Calculated properties

Crystal; Symmetry; Case; lab value; Method; Remark; Result
aluminium antimonide(110) surface; -; 17.6 Å film; ionisation energy 5.22 eV ((110) face); LAK; -; ionization potential 5.01 eV
BiSbS2I2; Pmn2_1; isolated sheet, 2 layers; -; r2SCAN+D3(BJ); -; cleavage energy 0.39 J/m2
TaTiZnSi; Fmmm; -; -; DFT (PBEsol); -; "density 9.023 g/cm³; mean distance to the nearest neighbour 2.736 Å; lattice constant a 5.525 Å; lattice constant b 7.765 Å; lattice constant c 11.06 Å; mean distance from Ti to its 12 nearest neighbours 2.755 Å"
Bi2Br3I3; Cm; isolated sheet, 1 layer; -; PBE+D3(BJ); doubtful; ionization potential 6.61 eV
NbHf3N4; C2/m; -; -; DFT (PBEsol); -; volume 11.1 Å³/atom
TaMoS2Te2; P-6m2; -; -; DFT-LDA; -; density of states within about 0.4 eV of the Fermi level 0.490 states/eV per atom
Li2MnN2; P-3m1; neutral N vacancy, 45-atom cell; -; DFT (PBEsol); -; "net spin moment of the cell 26 μB; largest spin moment on one atom 2.454 μB"
Fe3AlLa4O12; Im-3m; -; -; DFT (PBE); -; formation energy -2.59 eV/atom
alpha-quartz silicon(IV) oxide(0001) surface; -; 7.4 Å film; bulk SiO2 (quartz, P3121): band gap 9.0 eV (approximate); HSE06@PBE; -; computed band gap 5.32 eV
Ta2NbN3; P-6; S substituting for N, 1 in 18; -; DFT (PBE); -; density of states within about 0.4 eV of the Fermi level 0.183 states/eV per atom
MoWTe4; P-6m2; substitutional Al on the Mo site (Al_Mo), 1 in 4; -; DFT (PBE); -; "net spin moment of the cell 0.997 μB; largest spin moment on one atom 0.283 μB"
thorium(IV) oxide; I4/mmm; substitutional Cl on the O site (Cl_O), under -2% of biaxial strain in the (001) plane, 1 in 16; -; r2SCAN+D3(BJ)-ATM; -; "net spin moment of the cell 1 μB; largest spin moment on one atom 0.040 μB"
Si3GeO8; Cmmm; substitutional Bi on the Si site (Bi_Si) (site 2 of 2), 1 in 6; -; DFT (r2SCAN); -; "net spin moment of the cell 0.981 μB; largest spin moment on one atom 0.179 μB"
body-centered tetragonal elemental tin; I4/mmm; Pb on a lattice site (Pb_Sn), 6.25% Pb; -; DFT (r2SCAN); -; "lattice constant a 4.042 Å; lattice constant c 3.376 Å; mean distance from the doped site to its 10 nearest neighbours 3.393 Å; change in volume per atom 1.676 %"
K5RbCl6(010) surface; C2/m; 20.0 Å film; -; SevenNet-l3i5 (machine-learned potential); -; surface energy 0.26 J/m2
TiGeSi(001) surface; C2/c; 8.7 Å film; -; DFT (PBE); -; "mean distance to the nearest neighbour 2.534 Å; distance between the film's outermost nuclei 6.968 Å; shortest distance between two atoms 2.442 Å"
Ti2S2Se; P-3m1; isolated sheet, 1 layer; -; DFT (PBEsol); doubtful; density of states within about 0.2 eV of the Fermi level 0.678 states/eV per atom
Sn2Pt2Se5S3; -; sheet; -; DFT (r2SCAN); doubtful; electron affinity 4.74 eV
BiSbSe2Te; R3m; isolated sheet, 1 layer; bulk BiSbSe2Te (alloy, R-3m): band gap 0.16 eV (300 K, onset of infrared transmittance); DFT-LDA; -; computed smallest direct gap 1.108 eV
W7Ti(010) surface; Cmmm; 6.7 Å film; -; DFT (r2SCAN); -; surface energy 3.44 J/m2
BiSbSeTe2; R3m; substitutional Sn on the Sb site (Sn_Sb), 14.3% Sn; -; PBE+D3(BJ); -; "lattice constant a 4.241 Å; lattice constant c 29.45 Å; mean distance from the doped site to its 6 nearest neighbours 3.094 Å; change in volume per atom -0.092 %"
Al3Cu2(101) surface; I4/mmm; 8.2 Å film; -; DFT (r2SCAN); -; computed band gap 0.00 eV
Al4CuPt(100) surface; I422; 6.0 Å film; -; DFT-LDA; -; work function 4.55 eV
B2AsSb(11-20) surface; R3m; 5.3 Å film; -; DFT (r2SCAN); doubtful: it includes the strain energy of another functional's geometry; surface energy 1.35 J/m2